HfMoS3Te (P3m1), -0.8% biaxial strain in the (0001) plane by rVV10 (remark: without LO-TO splitting) -> highest-frequency Γ mode without LO–TO splitting 372 cm^-1
IrSc₂ (I4/mmm) by optPBE-vdW -> V/N 20.3 Å^3/atom
Bi₂ZnF₈ (C2/m) by GW (G0W0 from HSE06) -> computed Eg 7.69 eV
In₂Au₂MgSr (P3̄m1) by optPBE-vdW -> V/N 24.9 Å^3/atom
Ag₂LiSi (Fm3̄m), on the lattice of LiCu2Si by DFT-r2SCAN -> electronic density of states near the Fermi level (within about 0.2 eV) 0.184 states/eV per atom, mean Fermi speed 12.97 10⁵ m/s, Drude ħω_p (rms average over x, y and z) 8.425 eV, ρ0λ averaged over transport directions 9.096 10⁻¹⁶ Ω m²
Be₂MgSeS₂ (Cc), +1.2% uniaxial strain along [001] by DFT-PBEsol -> strain energy per atom 0.751 meV/atom, uniaxial stress σ (positive in tension) 1.145 GPa
hcp lithium metal by PET-OMAD-S (machine-learned potential) -> V/N 20.3 Å^3/atom [observed: volume = 21.34 Å³/atom (78 K, diffraction)]
AlCu₂Rh (F4̄3m) by PET-OMat-S (machine-learned potential) -> E_form -0.38 eV/atom
Ru₃Ta₂La (P4/mmm) by DFT-HSE06 -> V/N 17.8 Å^3/atom
W₂Si₃C₅ (P3m1) by MACE-MPA-0 (machine-learned potential) -> V/N 11.4 Å^3/atom
Nb₂As (I4/mmm) by HISS (remark: doubtful: the cell is unstable against strain in DFT) -> c11 184.1 GPa, c12 237.3 GPa, c13 144.9 GPa, c33 398.1 GPa, c44 73.41 GPa
Ti2CoAl (F-43m) by WC -> net magnetization 0.50 Bohr magnetons per atom